{"formula": "CaFeOSe", "sg": "#4", "measured": "CaFeOSe (Cmc21): ordered moment = 3.52 μB (for Fe, 5 K, powder neutron diffraction)", "xc": "PBEsol+SOC", "largest spin moment on one atom [μB]": 3.140, "largest orbital moment on one atom, in size [μB]": 0.102}